formula & symmetry & system & functional & atomic volume [Å³ per atom] & lab value \\
\hline
rock-salt CsF & #225 & biaxially strained by +0.75% in the (001) plane & DFT (PBEsol) & 26.5 & unstrained CsF (Fm-3m): volume 27.11 Å³/atom (diffraction) \\